Calculated properties

| Formula | Symmetry | Case | Functional | Result | experiment |
|---|---|---|---|---|---|
| Bi2TaSbO8 | Cm, monoclinic | - | SevenNet-0 (machine-learned potential) | Hill-averaged shear modulus GH 47.97 GPa; E_VRH 120.0 GPa; νH 0.251; longitudinal wave speed cL in a polycrystal 4.172 km s⁻¹; isotropic aggregate VS 2.405 km s⁻¹; Debye temperature from elastic constants 328.6 K | - |
| In2AlAs3 | P3m1, trigonal | - | r²SCAN | Hill-averaged shear modulus GH 33.16 GPa; E_VRH 84.65 GPa; elastic tensor component C11 113.2 GPa; elastic tensor component C12 40.56 GPa; elastic tensor component C13 34.02 GPa | - |
| ordered In0.25Sc0.5Al0.25N | P-4m2, tetragonal | - | MACE-MPA-0 (machine-learned potential) | Hill-averaged shear modulus GH 46.55 GPa; E_VRH 125.5 GPa; elastic tensor component C11 246.2 GPa; elastic tensor component C12 89.69 GPa; elastic tensor component C13 120.4 GPa; elastic tensor component C33 135.8 GPa | - |
| CoPd3GeSi3 | Pm, monoclinic | - | PET-OMat-S (machine-learned potential) | Hill-averaged shear modulus GH 56.98 GPa; E_VRH 151.3 GPa; νH 0.328; longitudinal wave speed cL in a polycrystal 5.402 km s⁻¹; isotropic aggregate VS 2.736 km s⁻¹; Debye temperature from elastic constants 373.6 K | - |
| Li4AgCuAs2 | R3m, rhombohedral | - | PET-OMat-S (machine-learned potential) | Hill-averaged shear modulus GH 25.38 GPa; E_VRH 66.54 GPa; elastic tensor component C11 111.4 GPa; elastic tensor component C12 39.72 GPa; elastic tensor component C13 22.36 GPa; elastic tensor component C33 135.7 GPa | - |
| rock-salt HgTe | - | initial structure: rock salt | PET-OMat-S (machine-learned potential) | Hill-averaged shear modulus GH 18.84 GPa; E_VRH 50.38 GPa; relative total energy (P3221 phase taken as zero) 117.7 meV per atom; νH 0.337; longitudinal wave speed cL in a polycrystal 2.859 km s⁻¹; isotropic aggregate VS 1.418 km s⁻¹ | HgTe (F-43m): shear modulus 14.7 GPa, Young's modulus 39.4 GPa (290 K, Hill average from single-crystal stiffnesses), Poisson's ratio 0.344 (isotropic average of measured elastic constants), longitudinal speed of sound 2.76 km/s (298 K) |
| SrGa2Al2 | Imm2 | - | PET-MAD-S 1.6 (machine-learned potential) | Hill-averaged shear modulus GH 27.08 GPa; E_VRH 69.35 GPa | - |
| IrNi3 | Pmm2, orthorhombic | - | MACE-MPA-0 (machine-learned potential) | Hill-averaged shear modulus GH 100.5 GPa; E_VRH 264.7 GPa; νH 0.317; longitudinal wave speed cL in a polycrystal 5.420 km s⁻¹; isotropic aggregate VS 2.804 km s⁻¹; Debye temperature from elastic constants 408.6 K | - |
| NiSi2 | Fm-3m | - | PET-MAD-S 1.6 (machine-learned potential) | Hill-averaged shear modulus GH 85.67 GPa; E_VRH 219.5 GPa; elastic tensor component C11 262.4 GPa; elastic tensor component C12 119.2 GPa; elastic tensor component C44 96.59 GPa; νH 0.281 | - |
| ZrGeO4 | P4/nbm | - | MACE-MPA-0+D3(BJ) (machine-learned potential) | Hill-averaged shear modulus GH 74.04 GPa; E_VRH 200.3 GPa; νH 0.353; longitudinal wave speed cL in a polycrystal 7.387 km s⁻¹; isotropic aggregate VS 3.523 km s⁻¹; Debye temperature from elastic constants 537.5 K | - |
| Sc2O2Se | I4/mmm, tetragonal | - | SevenNet-0 (machine-learned potential) | Hill-averaged shear modulus GH 20.89 GPa; E_VRH 58.32 GPa; elastic tensor component C11 193.7 GPa; elastic tensor component C12 61.42 GPa; elastic tensor component C13 43.65 GPa; elastic tensor component C33 163.0 GPa | - |
| TiMoAl4 | Amm2 | - | PET-MAD-S 1.6 (machine-learned potential) | Hill-averaged shear modulus GH 72.69 GPa; E_VRH 181.2 GPa | - |
| ordered Hf0.5Zr0.5MoN2 | Pmm2, orthorhombic | - | SevenNet-0 (machine-learned potential) | Hill-averaged shear modulus GH 90.52 GPa; E_VRH 246.8 GPa; νH 0.363; longitudinal wave speed cL in a polycrystal 6.599 km s⁻¹; isotropic aggregate VS 3.058 km s⁻¹; Debye temperature from elastic constants 459.7 K | - |
| rock-salt GeS | Fm-3m | - | r²SCAN | Hill-averaged shear modulus GH 53.48 GPa; E_VRH 127.6 GPa; elastic tensor component C11 187.9 GPa; elastic tensor component C12 9.93 GPa; elastic tensor component C44 37.54 GPa | - |
| SnSi7C8 | R3m | - | PET-OMAD-S+D3(BJ) (machine-learned potential) | Hill-averaged shear modulus GH 151.8 GPa; E_VRH 365.4 GPa; elastic tensor component C11 438.5 GPa; elastic tensor component C12 105.1 GPa; elastic tensor component C13 65.00 GPa; elastic tensor component C33 502.0 GPa | - |
| Pt3NiSi4 | Cmc2_1, orthorhombic | - | SevenNet-0 (machine-learned potential) | Hill-averaged shear modulus GH 33.44 GPa; E_VRH 94.03 GPa | - |